r2SCAN predicts that Rb in Im3̄m, #229 (remark: doubtful) has a ν_VRH of 0.347. In the lab, it shows a Poisson's ratio of 0.292 (bcc).
PBEsol predicts that rock-salt RbBr in Fm-3m has a ν_VRH of 0.286, an aggregate compressional wave velocity VP of 2.602 km/s, a transverse acoustic velocity vT in polycrystalline form of 1.423 km/s and a Debye temperature from elastic constants of 138.1 K. Experimentally, it has a Poisson's ratio of 0.301 (rock salt, single crystal, 300 K, Hill average of measured single-crystal constants, ultrasonic pulse), a longitudinal speed of sound of 2.591 km/s (isotropic speed), a transverse speed of sound of 1.37 km/s (B1, polycrystal) and a Debye temperature of 130 K (measured at about half the Debye temperature).
PBEsol gives BN in F4̄3m, #216 ((111)-plane biaxial strain: +1%) a ν_VRH of 0.112, an aggregate compressional wave velocity VP of 15.82 km/s, a transverse acoustic velocity vT in polycrystalline form of 10.46 km/s and a Debye temperature from elastic constants of 1878 K. Measurements on unstrained BN (cubic, F-43m) find a Poisson's ratio of 0.12 and a longitudinal speed of sound of 16365 m/s (polycrystal, sintered single-phase compact). Measurements on unstrained BN (zincblende, F-43m) find a transverse speed of sound of 10780 m/s (orientational average, from measured elastic moduli) and a Debye temperature of 1700 K.
PBE predicts that cubic ZnSe has a ν_VRH of 0.294, an aggregate compressional wave velocity VP of 4.274 km/s, a transverse acoustic velocity vT in polycrystalline form of 2.308 km/s and a Debye temperature from elastic constants of 267.3 K. As measured, it has a Poisson's ratio of 0.28 (zinc blende), a longitudinal speed of sound of 4.37 km/s, a transverse speed of sound of 2.46 km/s and a Debye temperature of 278.5 K (from elastic constants, ultrasonic elastic constants at low temperature).
PET-OMAD-S (machine-learned potential) gives rock-salt KI a ν_VRH of 0.307, an aggregate compressional wave velocity VP of 2.464 km/s, a transverse acoustic velocity vT in polycrystalline form of 1.300 km/s and a Debye temperature from elastic constants of 123.5 K. In the lab, it shows a Poisson's ratio of 0.3, a longitudinal speed of sound of 2.623 km/s, a transverse speed of sound of 1.387 km/s (rock salt, single crystal, 298 K, Hill average of single-crystal constants, ultrasonic pulse) and a Debye temperature of 132 K (limit as T approaches 0 K).
PBEsol gives rock-salt RbH in Fm-3m a ν_VRH of 0.205, an aggregate compressional wave velocity VP of 2.983 km/s, a transverse acoustic velocity vT in polycrystalline form of 1.817 km/s and a Debye temperature from elastic constants of 201.7 K.
LDA predicts that rock-salt ScAs in Fm3̄m, #225 has a ν_VRH of 0.247, an aggregate compressional wave velocity VP of 5.914 km/s, a transverse acoustic velocity vT in polycrystalline form of 3.428 km/s and a Debye temperature from elastic constants of 422.9 K.
PBEsol predicts that zinc-blende Sn₀.₅Ge₀.₅ has a ν_VRH of 0.259, an estimated Vickers hardness (empirical correlation) of 4.610 GPa, an aggregate compressional wave velocity VP of 4.101 km/s, a transverse acoustic velocity vT in polycrystalline form of 2.340 km/s and a Debye temperature from elastic constants of 253.5 K.